- TiAg (Pmma), +2.4% biaxial strain in the (010) plane: HSE06 average DOS within approximately ±0.2 eV of the Fermi level 0.602 states/eV per atom, spin polarisation in the vicinity of the Fermi level -2.84 %, highest spin moment of any atom 1.299 μB, mean in-plane stress σ∥ (positive = tensile) 4.061 GPa
- LaAuSn (P63mc), +1% (0001) biaxial strain: r2SCAN (0001) out-of-plane strain -1.494 %
- CsRbAgSb (Ama2), -1.5% (001) biaxial strain: r2SCAN strain energy per atom 2.130 meV per atom, mean in-plane stress σ∥ (positive = tensile) -0.574 GPa
- CaMg5As4 (P-3m1), -4.5% (10-10) biaxial strain: r2SCAN volume 21.0 Å³ per atom
- CsNa2ScP2O8 (P-3m1): r2SCAN (remark: without LO-TO splitting) maximum zone-center phonon frequency (no LO-TO splitting) 1175 cm⁻¹
- Sc4TiVPt6 (C2/m): PBEsol+DMFT largest screened d-shell local moment in the paramagnetic phase 2.951 μB, instantaneous d-shell moment (maximum over sites) 3.208 μB
- xenotime-type LuPO4, +3% [001] uniaxial strain: sX-LDA theoretical energy gap 7.56 eV; vs expt.: unstrained LuPO4 (I41/amd): optical gap = 8.6 eV (host exciton creation energy)
- NaLuTe2 (R-3m): PET-OMAD-S+D3(BJ) (machine-learned potential) (remark: without LO-TO splitting) maximum zone-center phonon frequency (no LO-TO splitting) 172 cm⁻¹
- ordered Mg0.25Zn0.75O (Amm2): r2SCAN lowest ω_opt(Γ) (< 0 if imaginary) 59.51 cm⁻¹, average lattice thermal conductivity at 300 K 21.59 W/m-K, average lattice thermal conductivity of the isotopically pure crystal at 300 K 22.78 W/m-K
- tetragonal TlInTe2 (I4/mcm), at 3 GPa: LDA (remark: doubtful: the gap is so narrow that the bands may be crossed or inverted) theoretical energy gap 0.06 eV; vs expt.: TlInTe2 (I4/mcm) at ambient pressure: band gap = 0.86 eV (indirect)
- Zr2CoRh (P4/mmm): LDA magnetic moment 0.00 Bohr magnetons per atom
- Ru2NiAl3 (P4/mmm): optB88-vdW average DOS within approximately ±0.2 eV of the Fermi level 0.575 states/eV per atom
- BaRhCoP2 (I-4m2): SevenNet-0 (machine-learned potential) B0 70 GPa
- K2CdSiS3Te (Cm): r2SCAN (remark: doubtful) hole eff. mass (directional harmonic avg.) 1.083 m₀
- ordered Ga0.8Al0.2P0.8As0.2 (Imm2), -1.6% (010) biaxial strain: HSE06 theoretical energy gap 1.91 eV
- Li2GeSe2Te (Imm2), -1.5% (001) biaxial strain: PBEsol theoretical energy gap 1.01 eV